Calculated properties

| crystal | space group | system | method | volume per atom [Å^3/atom] | experiment |
|---|---|---|---|---|---|
| CuHgO2 | P3m1 | - | RPBE | 15 | - |
| GeSi2 | Imma | at 4.5 GPa | GFN1-xTB (tight binding) | 22 | - |
| TiSiO4 | Cmmm | -0.75% biaxial strain in the (001) plane | PBEsol | 9 | - |
| wurtzite SiC | - | -2.25% uniaxial strain along [11-20] | Tersoff (force field) | 10 | unstrained SiC (P63mc): volume = 10.34 Å³/atom (diffraction) |
| BaCoSO | Cmcm | +0.75% uniaxial strain along [010] | CHGNet 0.3.0 (machine-learned potential) | 20 | - |
| BaCaTi2O6 | P4mm | -2% biaxial strain in the (001) plane | MACE-MPA-0 (machine-learned potential) | 14 | - |
| MnFeCo3Ni3 | R-3m | - | SevenNet-0 (machine-learned potential) | 11 | - |
| Janus SnSSe | P3m1 | - | r2SCAN+D3(BJ) | 24 | - |
| TaSi4C5 | P3m1 | -1.5% biaxial strain in the (0001) plane | PBEsol | 11 | - |
| Sn2ZrSe3Te3 | P3m1 | - | PBE+D3(BJ) | 27 | - |
| Ge2Si | Pm | - | GFN1-xTB (tight binding) | 24 | - |
| CsCoSi3O8 | C2 | - | PBE+U | 16 | - |